Computed values

| compound | symmetry | case | functional | average volume per atom [Å³ per atom] | measured |
|---|---|---|---|---|---|
| h-BN | P6_3/mmc, hexagonal | initially P63/mmc | rev-vdW-DF2 | 8.9 | volume = 9.04 Å³/atom (diffraction) |
| Pb3S2Se | I4/mmm, tetragonal | (001) in-plane biaxial strain of +1% | PET-OMat-S (machine-learned potential) | 28.6 | - |
| NbW2 | I4/mmm, tetragonal | - | r2SCAN meta-GGA | 16.5 | - |
| Pd3RuGe2Si2 | Pm, monoclinic | - | MACE-MPA-0 (machine-learned potential) | 15.3 | - |